| compound | space group | theory | average volume per atom [A^3/atom] | measured |
|---|---|---|---|---|
| Hf4Ta3MoNb4 | I4mm | PET-OMat-S (machine-learned potential) | 19.4 | - |
| L12 Pd3Cu | - | r2SCAN+rVV10 | 13.9 | - |
| Sr2MgZn | R3m | DFT-r2SCAN | 38.6 | - |
| Ra2PbTeO6 | Fm-3m | DFT-PBEsol | 16.5 | - |
| SrLaNiO4 | Cmcm | PET-OMAD-S (machine-learned potential) | 12.8 | - |
| In | Im-3m | OFR2 | 26.0 | In (I4/mmm): volume 25.49 Å³/atom (diffraction) |
| Eu2CN2Cl2 | C2/m | DFT-PBEsol | 19.5 | volume 20.79 Å³/atom (diffraction) |
| NbRuSi | P-62m | MACE-MPA-0 (machine-learned potential) | 14.8 | - |